Simulation summary

SrCoO3 in I4/mmm
functional: r2SCAN+U
mean atomic volume: 11.3 A^3/atom
experiment: SrCoO3 (Pm-3m): volume = 11.23 Å³/atom (diffraction)

ScNiSn in P63/mmc
functional: DFT-r2SCAN
theoretical electronic band gap: 0.00 eV